Calculations on rock-salt LiCl (space group Fm-3m) with HSE06@PBE yield a theoretical smallest direct gap of 7.879 eV. Experiment gives it a band gap of 9.4 eV. With vdW-DF-cx, we obtain for CuGaS2 (space group R-3m) a theoretical smallest direct gap of 1.379 eV. In experiments on CuGaS2 (chalcopyrite, I-42d), the band gap is 2.38 eV (298 K). With HSE06@PBE, we obtain for lithium fluoride (pressure: 3 GPa) a theoretical smallest direct gap of 11.74 eV. In the lab, LiF (Fm-3m) at ambient pressure shows a band gap of 13.6 eV (direct, at zone centre). Calculations on VCoSn (space group F-43m) (in the unit cell of NbCoSn) with GGA-PBEsol yield a theoretical smallest direct gap of 1.077 eV. With GW (G0W0 from PBEsol), we obtain for zinc-blende ZnSe (space group F-43m) (at 0.5 GPa) a theoretical smallest direct gap of 2.368 eV. Measurements on ZnSe (F-43m) find a band gap of 2.7 eV (p-type). Calculations on HAlO2 (space group Pmn21) (+3% biaxial strain in the (001) plane) with HSE yield a theoretical smallest direct gap of 7.280 eV. With rev-vdW-DF2, we obtain for B2PSb (space group R3m) a theoretical smallest direct gap of 1.393 eV. Calculations on BeCdSSe (space group P3m1) (under biaxial strain of -3.6% in the (0001) plane, other dimensions fixed) with SCAN yield a theoretical smallest direct gap of 1.195 eV. Calculations on GaAl2SbP2 (space group P3m1) with r²SCAN+rVV10 yield a theoretical smallest direct gap of 0.260 eV. Calculations on Ga3AlSb4 (space group P-4m2) with HSE06@PBE yield a theoretical smallest direct gap of 0.977 eV. Calculations on B2AlP2Sb (space group P3m1) with GGA-PBEsol yield a theoretical smallest direct gap of 0.530 eV. Calculations on InAlN2 (space group R-3m) with GGA-PBE yield a theoretical smallest direct gap of 1.957 eV. When Al0.5In0.5N (alloy, wurtzite, P63mc) is measured, the optical gap is 2.56 eV (film, sputtered on sapphire, degenerate n-type 10^20-10^21 cm-3, Burstein-Moss shifted).